Calculated properties

Formula & Symmetry & System & Functional & Volume [A^3/atom] & measured \\
\hline
Si₆C₈N₃F₁₅ & P3, #143 & - & DFT-PBEsol & 14.3 & - \\
NaY₂InTe₄ & C2/m, #12 & - & HSEsol & 31.9 & - \\
Na2FeTeO6 & P21/c & - & DFT (r2SCAN) & 10.7 & - \\
ZnTe & P-3m1, #164 & - & r2SCAN+rVV10 & 28.2 & ZnTe (F-43m): volume = 28.08 Å³/atom (diffraction) \\
NaInSe₂ & R-3m, #166 & - & HSEsol & 23.4 & volume = 23.79 Å³/atom (diffraction) \\
Li₃TaO₄ & Pmn2₁, #31 & - & DFT (r2SCAN) & 11.2 & Li3TaO4 (C2/c): volume = 9.43 Å³/atom (293 K, diffraction) \\
ScH₂(BH₄) & Pban, #50 & - & r2SCAN+rVV10 & 7.1 & - \\
HfPtGe & P-62m & - & DFT (r2SCAN) & 16.9 & - \\
KTcOF3 & Cmcm & - & DFT (r2SCAN) & 15.4 & - \\
GdRhF₆ & R-3, #148 & - & r2SCAN+rVV10 & 14.1 & - \\
Li₅Yb₂Bi₂As & I4mm, #107 & - & r2SCAN+rVV10 & 20.9 & - \\
MgV₂Ni₃Sb₃ & Imm2, #44 & - & DFT (r2SCAN) & 17.3 & - \\
orthorhombic BaF2 & Pnma & - & PBE0 & 18.1 & BaF2 (Fm-3m): volume = 19.86 Å³/atom (diffraction) \\
Cd₃P₂ & P-3m1, #164 & no spin & DFT (r2SCAN) & 21.5 & Cd3P2 (Pn-3m): volume = 22.25 Å³/atom (diffraction) \\
PdSbTe & P2₁3, #198 & - & DFT (r2SCAN) & 24.1 & volume = 23.27 Å³/atom (diffraction) \\
LiFe(AsO4)F & P-1 & - & r2SCAN+U & 11.6 & - \\